Computed values

1. orthorhombic CrI₂ (space group No. 58): r2SCAN+U+rVV10 atomic volume 33.8 Å³/atom [experimental value: CrI2 (Cmc21): volume 33.43 Å³/atom (diffraction)]
2. orthorhombic Mn₃C (space group No. 62): PBE atomic volume 9.2 Å³/atom
3. Sr8Ni8O23 (space group P63/mmc): r2SCAN+U atomic volume 12.2 Å³/atom
4. Rb2Cu3O4 (space group R-3m): r2SCAN+rVV10 atomic volume 16.2 Å³/atom
5. RbCuFeF7 (space group P21/c): r2SCAN+U atomic volume 13.8 Å³/atom
6. orthorhombic LiHS (space group No. 40): r2SCAN+rVV10 atomic volume 15.4 Å³/atom [experimental value: volume 15.90 Å³/atom (diffraction)]
7. orthorhombic Pb₂ZnF₆ (space group No. 44): HSE06 atomic volume 14.8 Å³/atom
8. O3-NaCoO2 (space group R-3m), no spin: r2SCAN atomic volume 9.3 Å³/atom
9. orthorhombic Cs₂CuTaSe₄ (space group No. 70): r2SCAN+rVV10 atomic volume 33.0 Å³/atom
10. tetragonal Mg₂Zr₇Pt (space group No. 99): r2SCAN atomic volume 21.9 Å³/atom
11. Ni2BeSi (space group P21): PBE atomic volume 10.3 Å³/atom
12. Na3TlCeO5 (space group P-1), no spin: r2SCAN atomic volume 13.8 Å³/atom
13. tetragonal CaMnC (space group No. 131): PBE atomic volume 17.0 Å³/atom
14. Nb₂CBi MAX phase: r2SCAN atomic volume 16.9 Å³/atom
15. GdTh2As2Te (space group P63/mmc): r2SCAN+rVV10 atomic volume 27.9 Å³/atom
16. monoclinic GeP₂ (space group No. 12): r2SCAN atomic volume 22.7 Å³/atom